Computed values

With optB86b-vdW, we obtain for BS in C2/m, monoclinic a V/N of 14 Å³/atom.
Calculations on MgCdSn2P4 in I-4 with r2SCAN+rVV10 yield a V/N of 25 Å³/atom.
Calculations on Li3MgGeP3 in C222_1, orthorhombic (no spin) with r²SCAN yield a V/N of 18 Å³/atom.
With r²SCAN, we obtain for IrPd4ZnGe in P4/mmm, tetragonal a V/N of 15 Å³/atom.
Calculations on TlNbO3 in R3m, rhombohedral with r²SCAN yield a V/N of 14 Å³/atom.
Calculations on Sr6PbFe4O10Br4Cl2 in P-4m2, tetragonal with r2SCANh yield a V/N of 19 Å³/atom.
Calculations on W2SiS6 in P-3m1, trigonal with r2SCAN+rVV10 yield a V/N of 18 Å³/atom.
Calculations on LaPr4Ga in P4/mmm, tetragonal with r²SCAN yield a V/N of 34 Å³/atom.
With r²SCAN, we obtain for Zr2Mo3Al in P6_3/mmc, hexagonal a V/N of 18 Å³/atom.
With r²SCAN, we obtain for MnFeNi6 in I4/mmm, tetragonal a V/N of 11 Å³/atom.
With r2SCANh, we obtain for V2O5 in P2_1/c, monoclinic a V/N of 13 Å³/atom. Measurements on V2O5 (Pmmn) find a volume of 12.91 Å³/atom (diffraction).
With r²SCAN, we obtain for ZnBe4Se5 in R3m a V/N of 18 Å³/atom.
Calculations on Sr4SnO6 in R-3c, rhombohedral with HSE06 yield a V/N of 15 Å³/atom.
Calculations on CuTe2 in P-3m1, trigonal with r2SCAN+rVV10 yield a V/N of 23 Å³/atom.
With r²SCAN, we obtain for Na2LiMgB6C6 in Cm, monoclinic a V/N of 10 Å³/atom.
With r²SCAN, we obtain for CuAuB2Se4 in I-4 a V/N of 18 Å³/atom.
Calculations on Sr2Dy2CuAuTe6 in P2_1/m, monoclinic with r2SCAN+rVV10 yield a V/N of 30 Å³/atom.
With r²SCAN, we obtain for KTlRe2O8 in P-1, triclinic a V/N of 18 Å³/atom.
With r2SCAN+rVV10, we obtain for ordered Sb2Se0.75S2.25 in P-1, triclinic a V/N of 25 Å³/atom.
Calculations on RbCuHfTe3 in Cmcm, orthorhombic with r2SCAN+rVV10 yield a V/N of 30 Å³/atom.
With r2SCAN+rVV10, we obtain for Rb2Ce2S5 in Cmce a V/N of 26 Å³/atom.
With r2SCAN+rVV10, we obtain for BaGeF6 in R-3m a V/N of 14 Å³/atom. In the lab, it shows a volume of 13.63 Å³/atom (diffraction).
With r²SCAN, we obtain for Cs4SnO4 in Fddd a V/N of 26 Å³/atom. In the lab, Cs4SnO4 (P21/c) shows a volume of 25.88 Å³/atom (diffraction).
With r²SCAN, we obtain for BaMg2Zn4 in I4/mmm, tetragonal a V/N of 21 Å³/atom.